Formula & Symmetry & System & Theory & Remark & Result & experiment \\
\hline
hexagonal H1 P1 Rb1 Sc1 & P6$_3$mc, hexagonal & - & DFT (PBEsol) & - & E$_{form}$ -0.62 eV per atom & - \\
orthorhombic Mo1 W3 & Cmmm, orthorhombic & lattice fixed to that of W$_3$Cr & DFT (PBEsol) & without LO-TO splitting & highest optical phonon frequency at Γ 284 cm⁻¹ & - \\
rhombohedral Al2 Hf1 O6 Zn1 & R3, rhombohedral & - & DFT (PBEsol) & - & stiffness matrix element C13 101.5 GPa; stiffness matrix element C33 268.0 GPa; stiffness matrix element C44 83.29 GPa; Poisson's ratio from the Hill-averaged bulk and shear moduli 0.292; v$_L$ (polycrystal) 6.863 km/s; transverse elastic wave velocity in the polycrystal 3.723 km/s & - \\
rhombohedral P2 Rb4 Sn1 & R$\bar{3}$m, rhombohedral & - & DFT (PBEsol) & - & stiffness matrix element C33 13.90 GPa; stiffness matrix element C44 5.57 GPa; Poisson's ratio from the Hill-averaged bulk and shear moduli 0.281; v$_L$ (polycrystal) 2.518 km/s; transverse elastic wave velocity in the polycrystal 1.390 km/s; Debye temperature (elastic) 134.4 K & - \\
Mg2Y2Cu2As3P & Cm & - & hybrid DFT (HSE06) & - & calculated bandgap energy 0.86 eV & - \\
rhombohedral Bi2 P1 S1 & R$\bar{3}$m, rhombohedral & - & DFT (PBEsol) & - & volume per atom 24.3 Å3/atom & - \\
kesterite-type Cu$_2$ZnGeTe$_4$ & - & - & SCAN+rVV10 & - & volume per atom 26.5 Å3/atom & - \\
rhombohedral Cd1 Se4 Zn3 & R3m, rhombohedral & - & CAM-B3LYP & - & volume per atom 24.6 Å3/atom & - \\
tetragonal Al4 P1 Sb3 & I$\bar{4}$2m, tetragonal & - & MACE-MPA-0 (machine-learned potential) & - & lowest ω$_{opt}$(Γ) (< 0 if imaginary) 75.23 cm⁻¹ & - \\
rutile SnO2 & P42/mnm & +0.8% uniaxial strain along [110] & hybrid DFT (HSE06) & - & volume per atom 12.1 Å3/atom & unstrained SnO2 (P42/mnm): volume = 11.92 Å³/atom (diffraction) \\
monoclinic Cd6 S2 Se1 Te3 & Cm, monoclinic & - & PET-MAD-S 1.6 (machine-learned potential) & - & volume per atom 30.7 Å3/atom & - \\
TaNb2MoP4 & Pmm2 & - & DFT (LDA) & - & E$_{form}$ -0.99 eV per atom & - \\
Ca2La4Sn2CN & I4/mmm & - & DFT (PBEsol) & - & E$_{form}$ -0.77 eV per atom & - \\
BaNb2O6 & P4/mmm & - & TM & doubtful & effective mass of electrons 0.42 mₑ & - \\
tetragonal Cl1 H1 In1 & I4/mmm, tetragonal & at 2 gigapascals & DFT (PBEsol) & - & lowest ω$_{opt}$(Γ) (< 0 if imaginary) 35.77 cm⁻¹ & - \\
orthorhombic Br1 Cl3 Cs2 F2 Se1 & Fmm2, orthorhombic & - & DFT (r2SCAN) & - & density 3.490 g cm⁻³; mean nearest-neighbour distance 2.541 angstrom; length of lattice vector a 10.37 angstrom; lattice parameter b 10.44 angstrom; unit cell dimension c 10.00 angstrom; nearest-neighbor distance averaged over Cl atoms 2.439 angstrom & - \\